Crystal	Symmetry	System	Theory	Remark	Result	observed
rock-salt LaSe	Fm-3m	+1% biaxial strain in the (001) plane	PBEsol	-	average volume per atom 27.8 A^3/atom	unstrained LaSe (Fm-3m): volume = 27.60 Å³/atom (diffraction)
Li	Im-3m	at 1 GPa	PBEsol	-	unit cell dimension a 3.352 Å; ρ_calc 0.612 g cm⁻³; mean nearest-neighbour (NN) spacing 2.903 Å; minimum first-shell distance around Li 2.903 Å; first-shell Li bond distance (max.) 2.903 Å; volume strain εV -6.383 %	Li (bcc, Im-3m) at ambient pressure: density = 0.533 g/cm³ (293 K); Li (cI2, Im-3m) at ambient pressure: a = 3.509 Å (298 K)
InTe	Fm-3m	-3% biaxial strain in the (111) plane	PW91	-	calculated Eg 0.00 eV	unstrained InTe (I4/mcm): band gap = 0.22 eV (polycrystal, optical absorption)
Pt2Al3	P-3m1	-0.5% uniaxial strain along [0001]	PBEsol	-	average lateral strain 0.135 %	-
TiSiC2	R3m	+0.75% biaxial strain in the (0001) plane	PBEsol	-	average volume per atom 11.7 A^3/atom	-
rock-salt BaSe	Fm-3m	+2% biaxial strain in the (001) plane, other dimensions held	WC	-	calculated direct gap Eg,dir 2.079 eV	unstrained BaSe (NaCl type, Fm-3m): smallest direct gap = 3.66 eV (single crystal, 2 K, direct gap at X point)
Ga2AlNP2	Imm2	-	HSE06@PBE	-	calculated direct gap Eg,dir 1.160 eV	-
fluorite-type LuH2	-	at 2 GPa	PBE	-	calculated Eg 0.00 eV	LuH2 (cubic fluorite, Fm-3m) at ambient pressure: band gap = 0 eV (metallic, no gap)
alpha-Sn	Fd-3m	at 6 GPa	AM05	-	DOS within ~0.2 eV of EF 0.025 states/eV per atom	-
CaGe	Cmcm	-	PBEsol	-	average volume per atom 24.0 A^3/atom	-
Ni3SnIn2	P-6m2	-	r2SCAN	-	product of resistivity and electron mean free path along the c direction 7.192 10⁻¹⁶ Ω m²	-
SrCu2Si2	I4/mmm	-	PET-OMAD-S (machine-learned potential)	-	average volume per atom 16.8 A^3/atom	volume = 17.64 Å³/atom (diffraction)
Sc2GaN3	I4/mmm	-	PBE0	-	calculated direct gap Eg,dir 2.329 eV	-
Ca2AsBr	R-3m	-	PBEsol	-	frequency of the lowest Γ-point optical mode (negative values denote imaginary frequencies) 67.46 1/cm; mean electronic dielectric constant ε∞ 6.276; direction-averaged lattice contribution to the thermal conductivity at 300 K 1.617 W/(m·K); κL (⊥ c, 300 K) 1.808 W/(m·K); c-axis lattice thermal conductivity at 300 K 1.235 W/(m·K); orientation-averaged phonon thermal conductivity at 300 K for isotopically pure material 1.628 W/(m·K)	-
stishovite (SiO2)	P4_2/mnm	-	PBEsol	-	bulk modulus B0 294 GPa	bulk modulus = 308 GPa (Brillouin scattering)
γ-TiAl	P4/mmm	at 5 GPa	PBEsol	without LO-TO splitting	top zone-centre optical mode 333 1/cm	-